Crystal, Space group, Functional, Calculated band gap [eV], observed
InHfF7, Amm2, r²SCAN, 5.79, -
CsTa(PO₄)₂, P3̄, HSE06, 5.39, -
NaO₂H, Cm, HSE06, 4.74, -
calcium diiodide, Fd3̄m, DD-r²SCANH with spin-orbit coupling, 5.48, CaI2 (P-3m1): band gap 6.0 eV
α-Na₂MgPb, -, HSE06, 0.00, "band gap 0 eV (metallic, no gap)"
lithium cobalt fluoride (LiCoF₄), Cmmm, HSE06, 4.19, -
SiOSe, P2₁/c, HSE06, 4.53, -
ReRuOs2, Pmm2, r²SCAN, 0.00, -
germanium(II) sulfide, Imm2, HSE06, 1.28, "GeS (Pnma): band gap 1.59 eV (single crystal, room-temperature absorption)"
CaTiN2, P63/mmc, r²SCAN, 0.48, -
calcium indium tin hydride (CaInSnH), P3m1, HSE06, 0.53, -
BaGa2Si2, I4/mmm, PBE, 0.00, -
cesium zinc indium chloride (CsZnInCl₄), Pnma, HSE06, 4.52, -
TaMoS4, P3m1, r²SCAN+rVV10, 0.00, -
B₃PS₂, R3m, r²SCAN+rVV10, 1.36, -
tetragonal thallium indium selenide, I4/mcm, an optimally tuned hybrid with spin-orbit coupling, 1.06, "band gap 1.22 eV (single crystal, 300 K, indirect)"
Ge₂SeSF₄, Imm2, HSE06, 0.58, -
K₄Li₃Be₃(BF₄)F₁₂, R3c, PBEsol, 6.98, -
Li₃PH₂, P4mm, r²SCAN+rVV10, 1.71, -
MgBeGeSe₄, I4̄, HSE06, 2.62, -
vanadium(III) oxyfluoride, Pmn2₁, r²SCAN+U, 0.66, -
Hg₂BO₃, P1̄, HSE06, 2.94, -
sodium aluminum dioxide, Pbca, HSE06, 5.71, -
Ge5Te3Br4, Imm2, optB86b-vdW, 0.88, -